DFT results

rev-vdW-DF2 gives SrCaI₄ in P2/m (under biaxial strain of -2% in the (100) plane) a theoretical band gap of 3.42 eV. hybrid DFT (HSE06) gives Mg2Cd2STe3 in Cm (at 1 GPa) a theoretical band gap of 2.11 eV. hybrid DFT (HSE06) predicts that hexagonal La₂O₃ (shear strain of +1.2% between the [0001] and [112̄0] directions) has a theoretical band gap of 5.26 eV. As measured, unstrained La2O3 (P-3m1) has a band gap of 6.0 eV (approximate). DFT-PBEsol gives In₂GaAs₂Sb in P3m1 (+0.8% uniaxial deformation along [0001]) a theoretical band gap of 0.00 eV. hybrid DFT (HSE06) gives ScSbO4 in Cmmm (+0.8% uniaxial strain along [010]) a theoretical band gap of 3.40 eV. hybrid DFT (HSE06) predicts that Ti3Pt in Pm-3n (+4.5% shear strain between [001] and [110]) has a theoretical band gap of 0.00 eV. Measurements on unstrained Ti3Pt (Pm-3n) find a band gap of 0 eV (a metal, no gap). DD-RSH-CAM+SOC gives Mg₂CdHgSe₄ in Pm a theoretical band gap of 2.18 eV. HSE12s gives orthorhombic Cu₂GeSe₃ in Imm2 (under biaxial strain of -0.5% in the (010) plane) (remark: doubtful) a theoretical band gap of 0.33 eV. In the lab, unstrained Cu2GeSe3 (Imm2) shows a band gap of 0.78 eV (direct). HSE12 gives antifluorite Rh₂As a theoretical band gap of 0.00 eV. r2SCAN+SOC gives HfZrN2 in Pmma a theoretical band gap of 0.00 eV. hybrid DFT (HSE06) gives InAlBP₃ in Cm (+2.4% uniaxial deformation along [010]) a theoretical band gap of 1.28 eV. HISS gives GaBNSb in P3m1 a theoretical band gap of 0.00 eV. r2SCAN-L predicts that Rb₄MgP₂ in R3̄m has a theoretical band gap of 0.62 eV. rev-vdW-DF2 predicts that zircon-type YVO₄ has a theoretical band gap of 2.87 eV. In experiments on it, the band gap is 3.5 eV (host of activated phosphor). hybrid DFT (HSE06) gives BaTa₂As₂O₁₁ in R3̄m (under biaxial strain of +1.2% in the (112̄0) plane) a theoretical band gap of 4.38 eV. hybrid DFT (HSE06) predicts that Mg₄ZnS₃Se₂ in R3m (under biaxial strain of -0.5% in the (0001) plane) has a theoretical band gap of 3.27 eV.